Computed values

Compound; Space group; System; observed; Functional; Calculated direct band gap [eV]
MgZn2O3; C2221, No. 20; (1 1 0) face, 12.9 Å film; MgZn2O3 (alloy, P63mc): band gap 3.99 eV (film, optical transmission); HSE06; 3.006
LaBiO4; -; (001) surface slab, about 10 Å thick (on the ordered crystal's own axes); -; HSE06; 2.002
Ag2InGaTe4; I-42m; (100) surface, 9.4 Å film; AgGa0.5In0.5Te2 (alloy, I-42d): band gap 1.16 eV (film, 295 K, optical absorption edge); r²SCAN; 0.837
Sr2MgSb2; Cmc21; (100) surface, 9.5 Å film; -; PBEsol; 0.625
Rb2NaZrOF5; I4mm, No. 107; -; -; HSE06; 6.897
GaAlS2Se; Cm, No. 8; (0 1 0) face, 11.2 Å film; -; HISS; 3.321
CdHg2Zn2Se5; R3m; (11-20) surface, 4.2 Å film; -; HISS; 2.828
MgHg2Te3; Cc, No. 9; -; -; r2SCAN+D3(BJ); 0.701
Ga5P2Sb3; Imm2, No. 44; (1 0 0) face, 4.1 Å film; GaP0.40Sb0.60 (alloy, zinc blende, F-43m): band gap 1.04 eV (film, 300 K, spectroscopic ellipsometry); HSE06; 2.088
AlBN2; R3m, No. 160; (11-20) face, 5.7 Å film; -; HSE06; 4.132
RhAsTe; -; (001) surface slab, about 12 Å thick; -; HISS; 0.799
SiSn; Fmmm, No. 69; (0 0 1) face, 11.0 Å film, hydrogen-capped; -; HSE12s; 0.438